Computed values

1. CuHfF6 [I4/mmm]: r²SCAN enthalpy of formation -3.19 eV per atom
2. MgCr2O4 [P2/m]: r²SCAN+U enthalpy of formation -2.50 eV per atom [experiment: MgCr2O4 (Fd-3m): formation enthalpy -1784 kJ/mol (298.15 K, assessed experimental thermochemistry)]
3. ZnPtCa₂ [Pmc2₁]: r²SCAN enthalpy of formation -0.71 eV per atom
4. Mo₂VN₃ [P6̄2m]: r²SCAN enthalpy of formation -0.74 eV per atom